Calculated properties

MS0 run on Ag6Sn (space group R-3m) finished: density of states within about 0.2 eV of the Fermi level = 0.262 states/eV per atom
DFT (r2SCAN) run on Cu2PtMn (space group P4/mmm, tetragonal), 2.5 GPa finished: volume = 13.1 Å³/atom
r2SCAN+D4+SOC run on C2Sb2O6S2 (space group C2/c, monoclinic), 6 GPa finished: electron effective mass = 0.89 m_e
HSE06+D3(BJ) run on HfZr3STe7 (space group P3m1), +1.6% biaxial strain in the (0001) plane finished: density of states within about 0.4 eV of the Fermi level = 0.132 states/eV per atom
hybrid DFT (HSE06) run on GePb8C3 (space group P3m1, trigonal) finished: density of states within about 0.4 eV of the Fermi level = 0.360 states/eV per atom
SG4 run on Ga3Se2S (space group P3m1) finished: hole mass (harmonic mean over directions) = 0.302 m_e
TM run on BiAuSr (space group P-6m2, hexagonal) finished: density of states within about 0.2 eV of the Fermi level = 0.306 states/eV per atom, mean Fermi velocity = 3.890 10⁵ m/s
DFT-PBEsol run on BiAu3 (space group I4/mmm, tetragonal) finished: volume = 19.8 Å³/atom
hybrid DFT (HSE06) run on Mo2MnS2Se4 (space group P3m1) (remark: not the ground state; doubtful: it includes the strain energy of another functional's geometry) finished: formation energy = -0.59 eV/atom
DFT (LDA) run on InSbF6 (space group C2/m, monoclinic) (remark: doubtful: the cell may not be fully relaxed) finished: electron effective mass = 0.49 m_e
SCAN+rVV10 run on Ti (space group Pm-3n, cubic) finished: magnetic moment = 0.86 μB/atom
MACE-MPA-0 (machine-learned potential) run on Pt3YGe (space group P4mm, tetragonal) (remark: without LO-TO splitting) finished: highest zone-center phonon = 292 cm-1
DFT-PBEsol run on SnHg4S5 (space group R-3m, rhombohedral) finished: density of states within about 0.2 eV of the Fermi level = 0.247 states/eV per atom
DFT (r2SCAN) run on CuPtO2 (space group R-3m, rhombohedral) finished: volume = 11.0 Å³/atom
rVV10 run on Hf3Te2 (space group I4/mmm, tetragonal), ε_[100] = +1.5%, uniaxial finished: volume = 25.5 Å³/atom
DFT (r2SCAN) run on GaCr2C MAX phase, under biaxial strain of -1% in the (0001) plane finished: lattice constant a = 2.826 Å, lattice constant c = 12.50 Å, density = 7.137 g/cm³, mean distance to the nearest neighbour = 2.120 Å, shortest distance from C to its first shell of neighbours = 1.953 Å, longest distance from C to its first shell of neighbours = 1.953 Å [measured: unstrained GaCr2C (MAX phase, P63/mmc): a = 2.88, c = 12.61 Å; unstrained GaCr2C (P63/mmc): density = 6.81 g/cm³ (theoretical density from lattice parameters)]
DFT (r2SCAN) run on Cu3BS4 (space group I-42m) finished: lattice constant a = 5.017 Å, lattice constant c = 9.965 Å, density = 4.366 g/cm³, mean distance to the nearest neighbour = 2.054 Å
hybrid DFT (HSE06) run on LaSH (space group P-6m2), at 9 GPa finished: volume = 16.6 Å³/atom
DFT-PBEsol run on Rh2LaO6 (space group P-31m, trigonal), under biaxial strain of -2.4% in the (10-10) plane finished: magnetic moment = 0.26 μB/atom
DFT (LDA) run on SnHf2GeO8 (space group Cmmm, orthorhombic) (remark: doubtful: it includes the strain energy of another functional's geometry) finished: formation energy = -2.89 eV/atom
evGW@r2SCAN run on In2Al3PAs4 (space group Imm2), +2% biaxial strain in the (001) plane finished: calculated smallest direct gap = 1.886 eV
B3PW91 run on stishovite (SiO2) finished: calculated band gap = 7.53 eV [measured: optical gap = 8.75 eV (single crystal, 290 K, optical absorption threshold)]
MACE-MPA-0 (machine-learned potential) run on Ag2Rb5KBr4 (space group C2/m, monoclinic), ε_[100] = -1.5%, uniaxial finished: volume = 43.3 Å³/atom
DFT (r2SCAN) run on Ti6O (space group P-31m, trigonal), under biaxial strain of -3.6% in the (11-20) plane finished: volume = 14.6 Å³/atom [measured: unstrained Ti6O (P-31m): volume = 15.43 Å³/atom (diffraction)]
HSE06+D3(BJ) run on ScHSSe (space group Cmc2_1, orthorhombic), biaxially strained by +3% in the (010) plane, cell otherwise fixed (remark: doubtful) finished: hole mass (harmonic mean over directions) = 0.740 m_e
DFT-PBEsol run on ZnNi4Sc (space group F-43m, cubic) finished: volume = 12.3 Å³/atom
DFT-PBEsol run on RhCdF6 (space group P-31c, trigonal) finished: formation energy = -1.76 eV/atom
PET-MAD-S 1.6 (machine-learned potential) run on Zr4Co3NiSi4 (space group Pm), +2.25% shear strain between [010] and [001] finished: energy relative to the unstrained cell = 2.391 meV/atom, shear stress = 2.330 GPa
rev-vdW-DF2 run on Al2SeSCl2 (space group Pm, monoclinic), ε_[010] = -1.2%, uniaxial finished: electron effective mass = 0.30 m_e
DFT (r2SCAN) run on Ni6CoSb (space group P4/mmm, tetragonal), under biaxial strain of -0.5% in the (110) plane finished: volume = 11.6 Å³/atom
GW (G0W0@r2SCAN) run on AlGa4In3N8 (space group Pm, monoclinic) finished: calculated band gap = 1.74 eV
hybrid DFT (HSE06) run on Ti3ScN4 (space group P6_3/mmc, hexagonal) finished: density of states within about 0.4 eV of the Fermi level = 0.290 states/eV per atom